DFT results

Q: What does PET-OMAD-S (machine-learned potential) give for γ-MoC (biaxially strained by -2% in the (0001) plane) (remark: without LO-TO splitting)?
A: The ω$_{max}$(Γ) is 609 cm⁻¹.

Q: What does r²SCAN+rVV10 give for monoclinic ZrSnPtS$_4$Se$_2$ [Cm, monoclinic]?
A: The CBM effective mass is 0.68 m_e.

Q: What does SevenNet-l3i5 (machine-learned potential) give for trigonal titanium tin oxide (TiSn$_2$O$_6$) [P-31m, trigonal]?
A: The minimum optical phonon frequency ω$_{min}$ at the Γ point (imaginary modes negative) is 82.17 cm⁻¹.

Q: What does PBEsol give for tetragonal zirconium titanium gold nitride (Zr$_2$TiAuN) [P4/mmm, tetragonal]?
A: The heat of formation is -1.1 eV per atom.

Q: What does HSE06 give for SrCaMg4P2As2 [Cm]?
A: The computed electronic band gap is 2.0 eV.

Task: estimate the r2SCAN result for rhombohedral GaAlAsSb [R3m, rhombohedral] (+1.5% [11-20]/[0001] shear strain).
Answer: mean NN distance 2.522 Å, min. Sb–1NN distance 2.596 Å and maximum distance from Sb to its first-shell neighbors 2.670 Å

Q: What does HSEsol give for trigonal MgPd$_3$Ni$_2$ intermetallic [P-3m1, trigonal]?
A: The electronic density of states near the Fermi level (within about 0.2 eV) is 0.332 states/eV per atom, the spin polarisation near the Fermi level is -56.31 % and the largest on-site spin moment is 1.350 μB.

Task: estimate the LDA result for orthorhombic SrTiSi$_2$O$_7$ [Cmcm, orthorhombic].
Answer: volume 12 Å^3/atom

Task: estimate the MACE-MPA-0 (machine-learned potential) result for tetragonal scandium titanium zinc carbide (Sc$_2$TiZnC) [P4/mmm, tetragonal].
Answer: heat of formation -0.4 eV per atom

Task: estimate the r2SCAN result for tetragonal NiPtCu$_8$ intermetallic [P4/m, tetragonal] (biaxially strained by -0.8% in the (001) plane).
Answer: energy difference ΔE with respect to the unstrained lattice 0.711 meV/atom and mean in-plane normal stress in the tension-positive convention -1.264 GPa

Q: What does LDA give for rhombohedral KBrCl$_2$ [R-3m, rhombohedral] (remark: without LO-TO splitting)?
A: The ω$_{max}$(Γ) is 280 cm⁻¹.

Q: What does PET-OMAD-S (machine-learned potential) give for cubic MgIn$_3$ intermetallic [Pm-3m, cubic]?
A: The volume is 24 Å^3/atom.

Q: What does HSE06 give for BaSr2As2 [P-3m1]?
A: The volume is 37 Å^3/atom.

Task: estimate the GAM result for hexagonal rubidium cadmium phosphide (RbCdP) [P6$_3$/mmc, hexagonal] (in the unit cell of KCdP).
Answer: minimum optical phonon frequency ω$_{min}$ at the Γ point (imaginary modes negative) 50.67 cm⁻¹

Q: What does rVV10 give for 1T-TiTe$_2$?
A: The volume is 28 Å^3/atom.
In experiments on it, the volume is 26.76 Å³/atom (diffraction).

Q: What does PBEsol give for orthorhombic InAl$_4$SbAs$_4$ [Imm2, orthorhombic] (biaxially strained by +1% in the (001) plane)?
A: The energy difference ΔE with respect to the unstrained lattice is 1.428 meV/atom and the mean in-plane normal stress in the tension-positive convention is 0.904 GPa.

Q: What does PBEsol give for orthorhombic BaCuInSn$_2$ intermetallic [Imm2, orthorhombic]?
A: The electronic density of states near the Fermi level (within about 0.2 eV) is 0.296 states/eV per atom, the isotropic shear modulus μ (Hill approximation) is 28.01 GPa, the isotropic Young's modulus in the Voigt–Reuss–Hill (VRH) scheme is 71.74 GPa, the direction-averaged Drude plasma frequency is 4.021 eV, the ρ$_{0λ}$ averaged over transport directions is 23.20 10⁻¹⁶ Ω m² and the Poisson's ratio from the Hill-averaged bulk and shear moduli is 0.281.

Q: What does PBEsol give for HfNb2RuN4 [P3m1]?
A: The minimum optical phonon frequency ω$_{min}$ at the Γ point (imaginary modes negative) is -156.8 cm⁻¹.

Q: What does HSE06 give for MgLiCuSnS4 [I-4]?
A: The computed direct gap E$_g$,dir is 2.289 eV.

Task: estimate the HSE06 result for monoclinic Tl$_2$PbI$_2$Cl$_2$ [Cm, monoclinic].
Answer: heat of formation -1.0 eV per atom

Q: What does revTPSS give for rhombohedral rubidium thallium selenide (RbTlSe) [R3m, rhombohedral] (remark: doubtful: it includes the strain energy of another functional's geometry)?
A: The heat of formation is -0.7 eV per atom.

Q: What does HSE06 give for tetragonal ZrGaTl$_2$ intermetallic [I4/mmm, tetragonal]?
A: The electronic density of states near the Fermi level (within about 0.2 eV) is 0.267 states/eV per atom and the average electron speed at the Fermi level is 8.529 10⁵ m/s.

Task: estimate the HSE06 result for tetragonal MoVAl$_6$ intermetallic [P4/mmm, tetragonal].
Answer: elastic modulus C$_{33}$ 277.5 GPa, elastic modulus C$_{44}$ 106.8 GPa and Poisson's ratio from the Hill-averaged bulk and shear moduli 0.234

Q: What does PET-OMat-S (machine-learned potential) give for Au6InSn [Fm-3m]?
A: The volume is 19 Å^3/atom.